Task: estimate the LDA result for Hf$_{2}$O$_{5}$Rb$_{2}$ (space group P4/mmm).
Answer: volume 15.5 Å³ per atom

Q: What does PBE give for BiGaIn$_{3}$P$_{3}$ (space group Pmm2)?
A: The volume is 28.0 Å³ per atom.

Task: estimate the PBEsol result for HInO$_{2}$ (space group Pmn2$_{1}$).
Answer: volume 9.9 Å³ per atom
Experiment gives it a volume of 9.80 Å³/atom (diffraction).

Task: estimate the PBEsol result for Hf3Nb2N5 (space group R-3m) (at 6 GPa).
Answer: volume 10.8 Å³ per atom

Task: estimate the PBE result for Ga$_{2}$InV$_{3}$ (space group Pbcm).
Answer: volume 15.6 Å³ per atom

Task: estimate the revTPSS result for CaMoO$_{6}$Pb$_{2}$ (space group Fm$\bar{3}$m).
Answer: volume 14.3 Å³ per atom

Q: What does PBE give for La$_{4}$NiO$_{8}$Pd (space group C2/m) (at p = 3 GPa) (remark: not the ground state)?
A: The volume is 14.4 Å³ per atom.

Task: estimate the LDA result for ScAl2N3 (space group P3m1).
Answer: volume 11.4 Å³ per atom

Task: estimate the PET-OMat-S (machine-learned potential) result for Au$_{2}$TlY (space group Fm$\bar{3}$m).
Answer: volume 22.4 Å³ per atom

Q: What does PBE give for MoN$_{4}$Nb$_{2}$Ti (space group P3m1) ((11$\bar{2}$0) in-plane biaxial strain of +0.5%)?
A: The volume is 10.5 Å³ per atom.

Task: estimate the PET-OMat-S (machine-learned potential) result for ferroelectric LiNbO3 (space group R3c).
Answer: volume 11.1 Å³ per atom
Experiment gives LiNbO3 (R3c) a volume of 10.62 Å³/atom (diffraction).

Task: estimate the rVV10 result for WMo3O12 (space group Pm) (+1.5% biaxial strain in the (001) plane).
Answer: volume 13.0 Å³ per atom

Q: What does PET-OMAD-S (machine-learned potential) give for ordered In$_{2}$S$_{2.5}$Se$_{0.5}$ (space group C2) (-0.5% axial strain in the [100] direction)?
A: The volume is 22.5 Å³ per atom.

Q: What does r2SCAN give for rock salt titanium nitride?
A: The volume is 9.5 Å³ per atom.
When it is measured, the volume is 9.49 Å³/atom (diffraction).

Q: What does PBEsol give for B2 AlRu (space group Pm$\bar{3}$m)?
A: The volume is 13.2 Å³ per atom.
When it is measured, the volume is 13.39 Å³/atom (diffraction).

Q: What does CHGNet 0.3.0 (machine-learned potential) give for CaLaAuSi3 (space group Amm2) (-2.25% biaxial strain in the (001) plane)?
A: The volume is 21.7 Å³ per atom.

Task: estimate the PBEsol result for Ta$_{2}$O$_{5}$ (tantalum pentoxide) (space group Pmm2).
Answer: volume 12.4 Å³ per atom
In the lab, Ta2O5 (Pmmm) shows a volume of 12.73 Å³/atom (diffraction).

Q: What does SevenNet-l3i5 (machine-learned potential) give for IrSn$_{2}$ (space group Fm$\bar{3}$m) (at p = 1 GPa)?
A: The volume is 22.0 Å³ per atom.
In the lab, IrSn2 (Fm-3m) at ambient pressure shows a volume of 21.22 Å³/atom (diffraction).

Q: What does PBEsol give for Mn$_{2}$Te$_{3}$ (space group R$\bar{3}$)?
A: The volume is 21.6 Å³ per atom.

Task: estimate the MACE-MPA-0 (machine-learned potential) result for S$_{3}$SbTl$_{3}$ (space group R3m).
Answer: volume 30.3 Å³ per atom

Task: estimate the MACE-MPA-0 (machine-learned potential) result for BiRuO3 (space group R3c) (+1.2% uniaxial strain along [0001]).
Answer: volume 12.9 Å³ per atom

Task: estimate the rVV10 result for Sn4NF4Cl (space group Cm).
Answer: volume 22.0 Å³ per atom

Task: estimate the PBEsol result for IrPtCoAl3 (space group P4mm).
Answer: volume 13.1 Å³ per atom

Task: estimate the MACE-MPA-0+D3(BJ) (machine-learned potential) result for Sn4SiSe10 (space group P-3m1).
Answer: volume 24.8 Å³ per atom

Q: What does MACE-MPA-0 (machine-learned potential) give for BiLaO$_{6}$ScTi (space group Pm) (at p = 4 GPa)?
A: The volume is 14.2 Å³ per atom.

Task: estimate the PET-OMat-S (machine-learned potential) result for SrRuO$_{3}$ (SRO) (space group Pm$\bar{3}$m) (at p = 10 GPa).
Answer: volume 11.8 Å³ per atom
Experiment gives SrRuO3 (Pnma) at ambient pressure a volume of 12.08 Å³/atom (diffraction).

Q: What does r2SCAN+D3(BJ) give for Hf$_{2}$S$_{6}$Ti (space group C2/m)?
A: The volume is 21.1 Å³ per atom.

Task: estimate the MACE-MPA-0+D3(BJ) (machine-learned potential) result for Al$_{2}$HfO$_{6}$Sr (space group R32).
Answer: volume 10.3 Å³ per atom

Task: estimate the r2SCAN result for Hf2Ti6CN3 (space group C2/m) (-4.5% uniaxial strain along [100]).
Answer: volume 13.1 Å³ per atom

Q: What does SevenNet-0 (machine-learned potential) give for NbO$_{4}$Ti (space group Cmmm) ((001) in-plane biaxial strain of +2%)?
A: The volume is 11.7 Å³ per atom.

Q: What does PBEsol give for LaMnSi (space group P4/nmm) (AFM stacking of FM (110) layers)?
A: The volume is 19.7 Å³ per atom.

Q: What does PET-OMAD-S (machine-learned potential) give for ordered Ta$_{0.5}$Nb$_{0.5}$W (space group F$\bar{4}$3m) (at p = 6 GPa)?
A: The volume is 16.1 Å³ per atom.